DFT results

Q: What does r2SCAN give for GdCo2Si2 [I4/mmm]?
A: The theoretical band gap is 0.00 eV.

Q: What does r²SCAN+rVV10 give for NiMnO3 [Cmcm] (remark: the magnetic order is undecided)?
A: The largest atomic moment is 2.51 μB, the magnetisation is 0.26 T and the lead of parallel spins over the best other order is -37.4 meV per magnetic atom.
Experimentally, NiMnO3 (R-3) has an ordered moment of 2.2 μB (for Mn, neutron diffraction). Experimentally, NiMnO3 (ilmenite, R-3) has a saturation magnetisation of 0.126 T (298 K).

Task: estimate the PBEsol result for BeF2 [I-4].
Answer: magnetic moment 0.00 μB per atom

Task: estimate the r2SCAN result for Y3AlI3 [P-31m].
Answer: density 4.46 g/cm³, cohesive energy 3.83 eV/atom and states at Fermi level 0.44 per eV per atom

Task: estimate the r2SCAN result for Rb3RhO4 [I4/mmm].
Answer: density 4.49 g/cm³, energy above competing phases 37 meV/atom and cohesive energy 3.57 eV/atom

Task: estimate the r²SCAN+rVV10 result for AgScTe2 [P3m1].
Answer: theoretical least direct gap 1.20 eV

Task: estimate the r2SCAN result for Hf2GeO6 [P2/c].
Answer: density 9.13 g/cm³, energy above competing phases 43 meV/atom and cohesive energy 6.85 eV/atom

Q: What does r²SCAN+rVV10 give for Mn2F7 [P-1]?
A: The formation energy is -2.73 eV per atom.

Q: What does G0W0 with the Wannier-Mott model (from r²SCAN) give for Sr7NbSi2N9 [P2_1/m] (remark: with the binding by the Wannier-Mott model)?
A: The theoretical optical gap by G0W0 and the Bethe-Salpeter equation is 2.86 eV.

Q: What does r2SCAN give for NaRuF6 [R-3]?
A: The largest atomic moment is 1.63 μB, the magnetisation is 0.00 T and the lead of parallel spins over the best other order is -1 meV per magnetic atom.

Q: What does r²SCAN+rVV10 give for HgAu2Se2 [Cmce]?
A: The theoretical least direct gap is 1.58 eV.

Task: estimate the r2SCAN result for K4Cu4AlF15 [P4/m].
Answer: largest atomic moment 0.73 μB, magnetisation 0.00 T and lead of parallel spins over the best other order -58 meV per magnetic atom

Q: What does r2SCAN give for Tl3NbSe4 [I-43m]?
A: The density is 6.73 g/cm³, the energy above competing phases is -64 meV/atom and the cohesive energy is 3.56 eV/atom.

Q: What does PBE give for PrSF [P4/nmm]?
A: The density is 5.68 g/cm³ and the energy above competing phases is -37 meV/atom.
Experimentally, it has a density of 5.97 g/cm³ (tetragonal PbFCl type, X-ray density).

Task: estimate the r2SCAN result for MnSnS2 [P4/nmm].
Answer: volume 27.7 Å³ per atom

Task: estimate the PBE result for MgZnO2 [Pna2_1].
Answer: shear modulus 44 GPa and Young's modulus 118 GPa

Q: What does r²SCAN+D4 give for LaVON2 [Pma2]?
A: The volume is 12.2 Å³ per atom.

Q: What does r2SCAN give for MnP-type NiSi [Pnma]?
A: The volume is 11.9 Å³ per atom.
Measurements on it find a volume of 12.09 Å³/atom (diffraction).

Task: estimate the r²SCANh result for pseudobrookite MgTi2O5.
Answer: volume 11.2 Å³ per atom
Experimentally, it has a volume of 11.37 Å³/atom (diffraction).

Q: What does r²SCAN+rVV10 give for Lu3(PO4)F6 [C222]?
A: The magnetic moment is 0.00 μB per atom.

Q: What does r2SCAN give for NaCr5Se8 [C2/m]?
A: The formation energy is -0.83 eV per atom.

Task: estimate the PBE result for LaPtAuSn [F-43m].
Answer: density 11.76 g/cm³, cohesive energy 4.73 eV/atom and states at Fermi level 0.60 per eV per atom

Task: estimate the r²SCAN+rVV10 result for Ta2Te [P4/nmm].
Answer: density 12.58 g/cm³, cohesive energy 6.65 eV/atom and states at Fermi level 0.82 per eV per atom

Q: What does HSE06 give for SiO2 [Fd-3m]?
A: The theoretical least direct gap is 7.16 eV.
When SiO2 (P42/mnm) is measured, the optical gap is 8.75 eV (single crystal, 290 K, optical absorption threshold).

Q: What does PBE give for LaOBr [P4/nmm]?
A: The density is 5.27 g/cm³, the energy above competing phases is -128 meV/atom and the cohesive energy is 5.90 eV/atom.
When LaOBr (P4/nmm) is measured, the density is 6.11 g/cm³ (PbFCl type, X-ray density from lattice constants, X-ray diffraction).

Q: What does PBE with independent particles and HSE06's gap, at long wavelengths give for Pm2O3 [C2/m] (gap: HSE06, wavelength: 589, thickness: 500)?
A: The long-wave refractive index by independent particles is 2.05 and the long-wave birefringence by independent particles is 0.043.

Task: estimate the r²SCAN+rVV10 result for Co2I3Cl [C2].
Answer: formation energy -0.44 eV per atom

Q: What does r2SCAN give for Ti5Cu4As4 [I4/m]?
A: The volume is 14.4 Å³ per atom.

Q: What does HSE06 give for SrLu2ZnO5 [Immm]?
A: The theoretical least direct gap is 4.85 eV.

Task: estimate the r²SCAN+U result for CsCr2F6 [Pnma].
Answer: formation energy -3.00 eV per atom

Task: estimate the PBE result for Gd4Ni3 [I-43d].
Answer: formation energy -0.29 eV per atom

Q: What does r2SCAN give for aragonite-type LaBO3?
A: The density is 5.30 g/cm³, the energy above competing phases is -69 meV/atom and the cohesive energy is 7.07 eV/atom.
Experiment gives LaBO3 (high-temperature monoclinic, P21/m) a density of 5.12 g/cm³ (X-ray density).